Simulation summary

| crystal | theory | remark | highest zone-center phonon [cm-1] | experiment |
|---|---|---|---|---|
| pyrochlore Nd₂Sn₂O₇ | DFT (r2SCAN) | without LO-TO splitting | 708 | highest zone-centre phonon = 720 cm⁻¹ (Raman) |